First-principles data

Q: What does r²SCAN give for Ti₂I₅Br (space group Amm2) (biaxially strained by +2% in the (001) plane)?
A: The calculated smallest direct gap is 0.515 eV.

Task: estimate the r²SCANh result for Cs₈AgAuBr₆ (space group Immm).
Answer: calculated smallest direct gap 2.959 eV

Experimentally, BiNbO4 (P-1) has a band gap of 3.36 eV (powder, diffuse reflectance).
Task: estimate the TASK result for BiNbO₄ (space group Cmc2₁).
Answer: calculated smallest direct gap 3.593 eV

Q: What does mBJ give for Ba₄GaTaO₈ (space group Cmmm)?
A: The calculated smallest direct gap is 4.656 eV.

Q: What does HSE12 give for HfS₂ (space group P6₃/mmc)?
A: The calculated smallest direct gap is 2.073 eV.

Q: What does MVS give for IAtCl₂ (space group P1̄)?
A: The calculated smallest direct gap is 0.995 eV.

In the lab, Li2ZnGeS4 (β, monoclinic, Pc) shows a band gap of 3.49 eV.
Task: estimate the HSE result for Li₂ZnGeS₄ (space group I4̄2m).
Answer: calculated smallest direct gap 3.450 eV

Q: What does LMBJ give for In₂SSe₂ (space group I4₁md) (at p = 2 GPa)?
A: The calculated smallest direct gap is 2.569 eV.

Q: What does TASK give for Sn₃Pb₅O₈ (space group I4mm)?
A: The calculated smallest direct gap is 1.939 eV.

Q: What does HSE give for HgZnSTe (space group R3m)?
A: The calculated smallest direct gap is 0.584 eV and the hole mass (harmonic mean over directions) is 0.181 m_e.

Task: estimate the GGA-PBEsol result for In₃Ga₄P₆As (space group R3m).
Answer: calculated smallest direct gap 0.626 eV

Task: estimate the HSE result for LiNaBi₂Se₄ (space group P2/m).
Answer: calculated smallest direct gap 1.735 eV

Q: What does DD-r²SCANH give for GaAl₄N₅ (space group I4̄)?
A: The calculated smallest direct gap is 5.748 eV.

Q: What does RS-DDH give for SrLa₂TiO₆ (space group R3̄) (lattice fixed to that of SrLa₂SnO₆)?
A: The calculated smallest direct gap is 5.160 eV.

Q: What does B3PW91 give for ZnPo (space group F-43m)?
A: The calculated smallest direct gap is 0.741 eV.

Q: What does r²SCAN0 give for HfPtS4 (space group P1) (at 1.5 GPa)?
A: The calculated smallest direct gap is 2.480 eV.

Q: What does DD-r²SCANH give for C₁₆H₈N₂ (space group P1̄)?
A: The calculated smallest direct gap is 3.087 eV.

Q: What does GGA-PBEsol give for perovskite LuGaO3 (space group Pnma)?
A: The calculated smallest direct gap is 3.849 eV.

Task: estimate the HSE result for Sr₂PbB₃P₃O₁₅ (space group C2) (+1% uniaxial strain parallel to [100]).
Answer: calculated smallest direct gap 6.863 eV

Task: estimate the TASK result for SnGe₂O₆ (space group P3̄1m).
Answer: calculated smallest direct gap 3.227 eV

Task: estimate the HSE result for Co₂O₃ (space group Ia3̄).
Answer: calculated smallest direct gap 2.920 eV

Task: estimate the WC result for Ba₂CdH₆ (space group I4/mmm).
Answer: calculated smallest direct gap 2.357 eV

Task: estimate the TM result for Sn₂Ge₂SeSTe₂ (space group Pm).
Answer: calculated smallest direct gap 0.332 eV

Q: What does HSE06@PBE give for In5Ga3Se8 (space group P3m1) (-1% uniaxial strain along [11-20])?
A: The calculated smallest direct gap is 1.175 eV.

Q: What does GW (G₀W₀@PBE) give for CaPb2Hf3O9 (space group Cmmm) (at 4.5 GPa)?
A: The calculated smallest direct gap is 3.830 eV.

Task: estimate the HSE03 result for SnSiO4 (space group Cc).
Answer: calculated smallest direct gap 4.814 eV

Q: What does HSE06+D3(BJ) give for C₁₂H₁₄Ru (space group P2₁2₁2₁) (at p = 3 GPa)?
A: The calculated smallest direct gap is 4.126 eV.

Q: What does HSE give for Pb2Zn3S4Se (space group R3m)?
A: The calculated smallest direct gap is 1.423 eV.

Task: estimate the rev-vdW-DF2 result for HfZr2Se6 (space group P-31c) (+2% biaxial strain in the (0001) plane, other dimensions held).
Answer: calculated smallest direct gap 0.985 eV

Task: estimate the WC result for GeSiO₄ (space group C222₁) (biaxially strained by +1% in the (010) plane).
Answer: calculated smallest direct gap 4.416 eV

Q: What does HSE06+D3 give for CBr₄ (space group I4̄2m) (at p = 2 GPa)?
A: The calculated smallest direct gap is 4.015 eV and the hole mass (harmonic mean over directions) is 1.182 m_e.

In the lab, unstrained GaS (P63/mmc) shows a smallest direct gap of 2.79 eV (powder, diffuse reflectance).
Task: estimate the HSE06+D3 result for β-GaS (space group P6₃/mmc) (-1.5% uniaxial strain parallel to [112̄0]).
Answer: calculated smallest direct gap 2.965 eV, hole mass (harmonic mean over directions) 0.540 m_e, energy relative to the unstrained cell 1.836 meV/atom and uniaxial stress, positive in tension -1.737 GPa